Computed values

Q: What does PBEsol give for Li8TiO6 in R-3 (under an applied pressure of 9 GPa)?
A: The calculated lowest direct bandgap is 3.700 eV.

Task: estimate the PBEsol result for cubic LaAlO3 in Pm-3m (-0.75% biaxial strain in the (001) plane).
Answer: volume per atom 10.7 Å^3/atom
Experiment gives unstrained LaAlO3 (Pm-3m) a volume of 11.11 Å³/atom (diffraction).

Task: estimate the PET-MAD-S 1.6 (machine-learned potential) result for ordered Sn0.125Si0.375Ge0.5 in P-4m2.
Answer: lowest ω_opt(Γ) (< 0 if imaginary) 61.33 cm⁻¹

Q: What does GFN1-xTB (tight binding) give for ordered Ge0.75Si0.25 in P-4m2 (biaxially strained by -3% in the (100) plane, cell otherwise fixed)?
A: The lowest ω_opt(Γ) (< 0 if imaginary) is 49.94 cm⁻¹.

Task: estimate the GFN1-xTB (tight binding) result for WMo3S5Se3 in Pm (shear strain of +4.5% between the [010] and [001] directions) (remark: doubtful: it relaxed to a cell whose proportions differ from the given one's by over 8%).
Answer: calculated band gap 0.95 eV

Task: estimate the PBEsol result for galena (PbS) (-1.2% axial strain in the [001] direction).
Answer: crystal density 7.800 g/cm^3, average nearest-neighbor distance 2.916 Å, shortest Pb–neighbor distance in the first coordination shell 2.916 Å, first-shell Pb bond distance (max.) 2.955 Å and mean transverse strain ε_trans 0.114 %
In experiments on unstrained PbS (galena, Fm-3m), the density is 7.58 g/cm³ (specific gravity).

Q: What does LDA give for C54 TiSi2 (-3% axial strain in the [001] direction)?
A: The volume per atom is 13.3 Å^3/atom.
When unstrained TiSi2 (Fddd) is measured, the volume is 14.14 Å³/atom (diffraction).

Q: What does LDA give for NaAgSe in P4/nmm (ε_biax = +0.75% in the (001) plane)?
A: The volume per atom is 20.3 Å^3/atom.

Q: What does r²SCAN+rVV10 give for ReSSe in P3m1?
A: The volume per atom is 19.1 Å^3/atom.

Task: estimate the PBE result for B2 ScRu in Pm-3m.
Answer: bulk elastic modulus 142 GPa

Task: estimate the PET-OMAD-S (machine-learned potential) result for ordered Hg0.5Mg0.5S in P63mc.
Answer: ΔHf -0.80 eV atom⁻¹

Q: What does TASK give for ordered In0.5Al0.5N in P3m1 (under an applied pressure of 15 GPa)?
A: The calculated lowest direct bandgap is 2.095 eV.
Experimentally, In0.5Al0.5N (alloy, wurtzite, P63mc) has an optical gap of 2.56 eV (film, sputtered on sapphire, degenerate n-type 10^20-10^21 cm-3, Burstein-Moss shifted).

Task: estimate the PBE result for ordered PtGe0.5Si0.5 in P4/mmm.
Answer: lowest ω_opt(Γ) (< 0 if imaginary) -61.28 cm⁻¹

Task: estimate the rigid-ion Morse (force field) result for ordered Ge0.75Si0.25O2 in Cmmm.
Answer: volume per atom 9.1 Å^3/atom

Task: estimate the r²SCAN result for an ultrathin sheet of CeLaTe6.
Answer: calculated band gap 0.00 eV

Q: What does rev-vdW-DF2 give for SnWSe4 in P2/m?
A: The a is 5.802 Å, the lattice parameter b is 3.585 Å, the unit-cell parameter c is 6.924 Å, the crystal density is 7.141 g/cm^3, the average nearest-neighbor distance is 2.581 Å and the β angle of the conventional unit cell is 93.11 °.

Task: estimate the PBEsol result for an ultrathin sheet of BiSbTe3.
Answer: EA 4.40 eV

Task: estimate the HSE06 result for Au2BiScO4 in P-3m1 (ε_biax = -0.75% in the (0001) plane).
Answer: calculated band gap 2.28 eV

Q: What does PET-OMAD-S (machine-learned potential) give for TiHf2Si6 in C222?
A: The ΔHf is -0.59 eV atom⁻¹.

Task: estimate the PBE result for ScGaAl2N4 in Cm (+0.8% biaxial strain in the (010) plane).
Answer: total (electronic + ionic) dielectric constant 10.9

Q: What does PBE give for Ag2TaNbO6 in R3 (ε_biax = +4.5% in the (0001) plane)?
A: The conduction-band effective mass is 0.66 m₀.

Task: estimate the r²SCAN+rVV10 result for black As (under an applied pressure of 0.5 GPa) (remark: doubtful: it relaxed to a cell whose proportions differ from the given one's by over 8%).
Answer: volume per atom 23.2 Å^3/atom
In experiments on As (Cmce) at ambient pressure, the volume is 22.43 Å³/atom (diffraction).

Q: What does PBEsol give for TaNb2P3 in Cm (-4.5% uniaxial strain along [010])?
A: The first-shell Nb bond distance (max.) is 2.526 Å and the mean transverse strain ε_trans is 1.557 %.

Task: estimate the PBEsol result for KInS2 in R-3m (ε_biax = +0.75% in the (0001) plane).
Answer: a 3.906 Å, unit-cell parameter c 21.58 Å, crystal density 3.810 g/cm^3, average nearest-neighbor distance 2.780 Å, shortest S–neighbor distance in the first coordination shell 2.661 Å and first-shell S bond distance (max.) 2.661 Å
Experimentally, KInS2 (α-NaFeO2 type, R-3m) has a = 3.875, c = 21.794 Å (normal conditions, quenched high-pressure phase).